DFT results

Cs2Ag2ZrSe4 (C222) by Boltzmann equation in r²SCAN+rVV10 => fraction of the phonon thermal conductivity carried by interband tunneling at room temperature (r2SCAN BTE) 10.21 %, ratio of largest to smallest principal lattice thermal conductivity at room temperature from the phonon Boltzmann equation at the r²SCAN level 1.50, smallest eigenvalue of the κL tensor at room temperature (r2SCAN-BTE) 0.54 W/m-K, r2SCAN Boltzmann-equation mean phonon linewidth relative to frequency at room temperature 3.99 %, r²SCAN+rVV10 κl,avg at room temperature 0.696 W/m-K
NaZn2GaTe4 (I-42m) by Boltzmann equation in r²SCAN => fraction of the phonon thermal conductivity carried by interband tunneling at room temperature (r2SCAN BTE) 3.81 %, ratio of largest to smallest principal lattice thermal conductivity at room temperature from the phonon Boltzmann equation at the r²SCAN level 1.16, smallest eigenvalue of the κL tensor at room temperature (r2SCAN-BTE) 1.93 W/m-K, r2SCAN Boltzmann-equation mean phonon linewidth relative to frequency at room temperature 1.75 %, mean phonon thermal conductivity at room temperature calculated with the r2SCAN functional 2.13 W/m-K
stannite Cu2ZnSnS4 by Boltzmann equation in r²SCAN => fraction of the phonon thermal conductivity carried by interband tunneling at room temperature (r2SCAN BTE) 1.62 %, ratio of largest to smallest principal lattice thermal conductivity at room temperature from the phonon Boltzmann equation at the r²SCAN level 1.06, smallest eigenvalue of the κL tensor at room temperature (r2SCAN-BTE) 9.48 W/m-K, r2SCAN Boltzmann-equation mean phonon linewidth relative to frequency at room temperature 1.97 %, mean phonon thermal conductivity at room temperature calculated with the r2SCAN functional 9.9 W/m-K [experiment: thermal conductivity = 3 W/(m K) (300 K, measured total conductivity of a poor electrical conductor)]
Cd4Te3Se (Pmm2) by Boltzmann equation in r²SCAN+rVV10 => fraction of the phonon thermal conductivity carried by interband tunneling at room temperature (r2SCAN BTE) 3.00 %, ratio of largest to smallest principal lattice thermal conductivity at room temperature from the phonon Boltzmann equation at the r²SCAN level 1.13, smallest eigenvalue of the κL tensor at room temperature (r2SCAN-BTE) 3.47 W/m-K, r2SCAN Boltzmann-equation mean phonon linewidth relative to frequency at room temperature 3.10 %, isotropic average of the lattice thermal conductivity tensor at room temperature (Boltzmann transport, r2SCAN meta-GGA) 3.66 W/m-K
Cd4ZnTe5 (R3m) by Boltzmann equation in r²SCAN+rVV10 => fraction of the phonon thermal conductivity carried by interband tunneling at room temperature (r2SCAN BTE) 3.31 %, ratio of largest to smallest principal lattice thermal conductivity at room temperature from the phonon Boltzmann equation at the r²SCAN level 1.06, smallest eigenvalue of the κL tensor at room temperature (r2SCAN-BTE) 3.57 W/m-K, r2SCAN Boltzmann-equation mean phonon linewidth relative to frequency at room temperature 2.31 %, r²SCAN+rVV10 κl,avg at room temperature 3.72 W/m-K
Al3AsSe3 (Cm) by Boltzmann equation in r²SCAN => fraction of the phonon thermal conductivity carried by interband tunneling at room temperature (r2SCAN BTE) 0.45 %, ratio of largest to smallest principal lattice thermal conductivity at room temperature from the phonon Boltzmann equation at the r²SCAN level 2.30, smallest eigenvalue of the κL tensor at room temperature (r2SCAN-BTE) 7.49 W/m-K, r2SCAN Boltzmann-equation mean phonon linewidth relative to frequency at room temperature 0.68 %, isotropic average of the lattice thermal conductivity tensor at room temperature (Boltzmann transport, r2SCAN meta-GGA) 11.47 W/m-K, average lattice thermal conductivity at room temperature for a grain size of 20 nm (r2SCAN) 3.19 W/m-K
β-Sr2SiO4 by Boltzmann equation in r²SCAN => fraction of the phonon thermal conductivity carried by interband tunneling at room temperature (r2SCAN BTE) 24.00 %, ratio of largest to smallest principal lattice thermal conductivity at room temperature from the phonon Boltzmann equation at the r²SCAN level 1.54, smallest eigenvalue of the κL tensor at room temperature (r2SCAN-BTE) 1.48 W/m-K, average frequency-normalised phonon broadening at room temperature at the r2SCAN level 3.2 %, isotropic average of the lattice thermal conductivity tensor at room temperature (Boltzmann transport, r2SCAN meta-GGA) 1.81 W/m-K
K3AuSn4 (Pmmn) by Boltzmann equation in r²SCAN+rVV10 => fraction of the phonon thermal conductivity carried by interband tunneling at room temperature (r2SCAN BTE) 11.54 %, ratio of largest to smallest principal lattice thermal conductivity at room temperature from the phonon Boltzmann equation at the r²SCAN level 2.64, smallest eigenvalue of the κL tensor at room temperature (r2SCAN-BTE) 0.46 W/m-K, mean phonon Γ/ω (r2SCAN+vdW, 300 K) 5.0 %, isotropic average of the lattice thermal conductivity tensor at room temperature (Boltzmann transport, r2SCAN meta-GGA) 0.72 W/m-K
Sr3(BO3)P (P63/mmc) by Boltzmann equation in r²SCAN => fraction of the phonon thermal conductivity carried by interband tunneling at room temperature (r2SCAN BTE) 5.88 %, ratio of largest to smallest principal lattice thermal conductivity at room temperature from the phonon Boltzmann equation at the r²SCAN level 1.04, smallest eigenvalue of the κL tensor at room temperature (r2SCAN-BTE) 2.93 W/m-K, r2SCAN Boltzmann-equation mean phonon linewidth relative to frequency at room temperature 2.29 %, mean phonon thermal conductivity at room temperature calculated with the r2SCAN functional 3.01 W/m-K
zinc-blende GeSi (F-43m) by Boltzmann equation in r²SCAN => fraction of the phonon thermal conductivity carried by interband tunneling at room temperature (r2SCAN BTE) 0.00 %, ratio of largest to smallest principal lattice thermal conductivity at room temperature from the phonon Boltzmann equation at the r²SCAN level 1.00, smallest eigenvalue of the κL tensor at room temperature (r2SCAN-BTE) 135.14 W/m-K, r2SCAN Boltzmann-equation mean phonon linewidth relative to frequency at room temperature 0.20 %, mean phonon thermal conductivity at room temperature calculated with the r2SCAN functional 135.14 W/m-K
ZrSnO3 (R-3) by Boltzmann equation in r²SCAN+rVV10 => fraction of the phonon thermal conductivity carried by interband tunneling at room temperature (r2SCAN BTE) 2.00 %, r2SCAN Boltzmann-equation mean phonon linewidth relative to frequency at room temperature 2.10 %, isotropic average of the lattice thermal conductivity tensor at room temperature (Boltzmann transport, r2SCAN meta-GGA) 10.98 W/m-K
Sc2TiO5 (Cmc21) by Boltzmann equation in r²SCAN => fraction of the phonon thermal conductivity carried by interband tunneling at room temperature (r2SCAN BTE) 7.08 %, lattice thermal conductivity anisotropy κ_max/κ_min at room temperature (r2SCAN) 1.24, r2SCAN phonon thermal conductivity κph in the direction of poorest heat conduction at room temperature 7.75 W/m-K, average frequency-normalised phonon broadening at room temperature at the r2SCAN level 2.3 %, isotropic average of the lattice thermal conductivity tensor at room temperature (Boltzmann transport, r2SCAN meta-GGA) 8.94 W/m-K
delafossite LuAgO2 (R-3m) by Boltzmann equation in r²SCAN => fraction of the phonon thermal conductivity carried by interband tunneling at room temperature (r2SCAN BTE) 0.82 %, ratio of largest to smallest principal lattice thermal conductivity at room temperature from the phonon Boltzmann equation at the r²SCAN level 1.25, smallest eigenvalue of the κL tensor at room temperature (r2SCAN-BTE) 11.65 W/m-K, r2SCAN Boltzmann-equation mean phonon linewidth relative to frequency at room temperature 2.14 %, mean phonon thermal conductivity at room temperature calculated with the r2SCAN functional 12.6 W/m-K
MgBe2Te3 (Cc) by Boltzmann equation in r²SCAN+rVV10 => fraction of the phonon thermal conductivity carried by interband tunneling at room temperature (r2SCAN BTE) 0.72 %, ratio of largest to smallest principal lattice thermal conductivity at room temperature from the phonon Boltzmann equation at the r²SCAN level 1.09, smallest eigenvalue of the κL tensor at room temperature (r2SCAN-BTE) 14.66 W/m-K, r2SCAN Boltzmann-equation mean phonon linewidth relative to frequency at room temperature 0.53 %, isotropic average of the lattice thermal conductivity tensor at room temperature (Boltzmann transport, r2SCAN meta-GGA) 15.46 W/m-K
LaPr3Al4O12 (R32) by Boltzmann equation in r²SCAN => fraction of the phonon thermal conductivity carried by interband tunneling at room temperature (r2SCAN BTE) 13.62 %, lattice thermal conductivity anisotropy κ_max/κ_min at room temperature (r2SCAN) 1.38, r2SCAN phonon thermal conductivity κph in the direction of poorest heat conduction at room temperature 7.18 W/m-K, average frequency-normalised phonon broadening at room temperature at the r2SCAN level 2.3 %, isotropic average of the lattice thermal conductivity tensor at room temperature (Boltzmann transport, r2SCAN meta-GGA) 8.08 W/m-K
Cd4SiSe6 (Cc) by Boltzmann equation in r²SCAN+rVV10 => fraction of the phonon thermal conductivity carried by interband tunneling at room temperature (r2SCAN BTE) 14.50 %, κL,max/κL,min (r2SCAN+vdW, 300 K) 1.31, κ_lat along the lowest-conductivity axis (T = 300 K, r2SCAN+rVV10) 0.83 W/m-K, mean phonon Γ/ω (r2SCAN+vdW, 300 K) 3.0 %, isotropic average of the lattice thermal conductivity tensor at room temperature (Boltzmann transport, r2SCAN meta-GGA) 0.96 W/m-K